First-principles data

* tetragonal AgCsI$_{2}$ in I-4m2, temperature: 300: PET-OMAD, anharmonic (SCPH), static frequency at 300 K (on a structure that the potential relaxed and DFT didn't) static frequency of the lowest optical mode at Γ at 300 K by SCPH in a learned potential 35 cm⁻¹
* monoclinic Pd$_{2}$CsSb$_{2}$ in C2/m: DFT (r2SCAN) magnetic moment 0.00 μB/atom
* cubic GaPd in P2$_{1}$3: a learned potential, quasi-harmonic to first order, on a structure that the potential relaxed and DFT didn't thermal expansion along c at 300 K by a learned potential 12.9 10⁻⁶/K
* GaSbO4 in P21/c: hybrid DFT (HSE06) theoretical band gap 3.20 eV
* CsGeI3 in R3m: r²SCAN+rVV10 theoretical Kane energy of the transition across the least direct gap 3.33 eV, theoretical height of the onset of absorption above the band gap 0.18 eV
* tetragonal Bi$_{2}$LaO$_{4}$I in P4/mmm: r²SCAN+rVV10 (remark: without LO-TO splitting) highest zone-center phonon 506 cm-1
* Sc2CuH in I-4m2: DFT (r2SCAN) volume 15.0 Å³/atom
* Mg5Hg4Sb in P4/mmm: r²SCAN+rVV10 share of sunlight that a flat surface absorbs 12 %, plasmonic quality −ε1/ε2 at 633 nm 3.01, reflectance at 633 nm 89 %, transmittance of daylight through a film 10 nm thick 31 %, contrast of the reflectance between polarisations at 633 nm 15 points
* cubic Ti$_{3}$Sc$_{2}$Ca$_{3}$O$_{12}$ in Ia-3d: DFT (r2SCAN) energy above competing phases 2 meV/atom
* hexagonal IrBa in P6$_{3}$/mmc: DFT (PBEsol) lowest plasma frequency of any direction 1.90 eV, highest plasma frequency of any direction 8.18 eV, root-mean-square Fermi velocity 7.82 10⁵ m/s, resistivity times mean free path 18.4 10⁻¹⁶ Ω m², resistivity times mean free path, along the best axis 7.6 10⁻¹⁶ Ω m², resistivity times mean free path, along the worst axis 64.3 10⁻¹⁶ Ω m²
* orthorhombic RhRuBaN in Pmmm: DFT (r2SCAN) volume 20.3 Å³/atom
* La2ThO4F2 in P-3m1: DFT (r2SCAN) (remark: with a line 93% as strong at 152 cm⁻¹) strongest Raman line between 120 and 400 cm⁻¹ 352 cm⁻¹
* monoclinic PtCo$_{2}$CaO$_{6}$ in C2: DFT (r2SCAN) volume 11.8 Å³/atom
* rhombohedral Li$_{2}$ThC$_{3}$N$_{6}$ in R32, window: 80 400: DFT (PBEsol) strongest Raman line between 80 and 400 cm⁻¹ 105 cm⁻¹, scattering efficiency of the strongest Raman line between 80 and 400 cm⁻¹ 410.2 10⁻⁹ per cm and steradian, scattering efficiency of all the Raman lines between 80 and 400 cm⁻¹, longitudinal ones aside 1224.8 10⁻⁹ per cm and steradian, share of the strongest Raman line between 80 and 400 cm⁻¹ in the spectrum's area 22 %, highest vibration at Γ, without the longitudinal shift 2208 cm⁻¹
* monoclinic Pd$_{2}$RbAs$_{2}$ in C2/m: phonons alone in PBEsol, at 300 K mean free path of electrons at 300 K 6.3 nm
* hexagonal In$_{4}$YbLa in P-6m2: phonons alone in PBEsol, at 300 K mean free path of electrons at 300 K 4.6 nm
* orthorhombic KRbSe$_{3}$ in Cmc2$_{1}$: DFT (r2SCAN) volume 33.0 Å³/atom
* spinel In$_{2}$CdSe$_{4}$: r²SCAN+rVV10, averaged at 300 K mean hole mass 1.07 mₑ
* tetragonal GaTa$_{5}$Hf$_{2}$ in P4/mmm: PBEsol with the coupling to phonons Sommerfeld coefficient γ 42.66 mJ/(mol K²)
* VP in P-6m2: DFT (r2SCAN) density 5.13 g/cm³, energy above competing phases 58 meV/atom, cohesive energy 4.89 eV/atom, states at Fermi level 0.28 per eV per atom [experiment: VP (P63/mmc): density = 5 g/cm³ (specific gravity)]
* tetragonal GeCl$_{2}$ in P4$_{1}$2$_{1}$2: r²SCAN with spin-orbit coupling band gap with spin-orbit coupling in r2SCAN 2.71 eV
* tetragonal PtRb$_{2}$I$_{6}$ in I4/m: r²SCAN+rVV10 volume 38.5 Å³/atom [experiment: PtRb2I6 (Fm-3m): volume = 39.20 Å³/atom (diffraction)]
* tetragonal Ag$_{2}$Se in I4$_{1}$/amd: hybrid DFT (HSE06) magnetic moment 0.00 μB/atom
* monoclinic NbOI$_{2}$ in C2: rev-vdW-DF2 volume 27.1 Å³/atom
* monoclinic NaAsTe$_{2}$ in C2: r²SCAN+rVV10 magnetic moment 0.00 μB/atom
* cubic SnSc$_{3}$B in Pm-3m: a learned potential, quasi-harmonic to first order, on a structure that the potential relaxed and DFT didn't thermal expansion along c at 300 K by a learned potential 9.3 10⁻⁶/K
* NbPSe in Immm: r²SCAN+rVV10 width of the hyperbolic range of photon energy 0.00 eV, chroma C* 4, lightness L* 74, redness a* -1, yellowness b* -4, least plasma energy over polarisations 2.29 eV
* cubic PdSc in Pm-3m: anisotropic Eliashberg theory in PBEsol superconducting temperature by anisotropic Eliashberg theory 0.3 K
* KC3 in P-3m1: DFT (r2SCAN) density 1.67 g/cm³, energy above competing phases 7 meV/atom, cohesive energy 5.96 eV/atom, states at Fermi level 0.36 per eV per atom
* orthorhombic TiCu$_{3}$Te$_{2}$S$_{2}$ in Cmm2: DFT (PBEsol) rise of the phonon-limited resistivity with temperature at 300 K 0.36 % per K
* tetragonal LaPbO$_{2}$Cl in I4mm: DFT (r2SCAN) density 6.52 g/cm³, cohesive energy 5.32 eV/atom
* rhombohedral Pt$_{2}$SrGe in R-3m: DFT (r2SCAN) density 10.37 g/cm³, cohesive energy 5.03 eV/atom, states at Fermi level 0.44 per eV per atom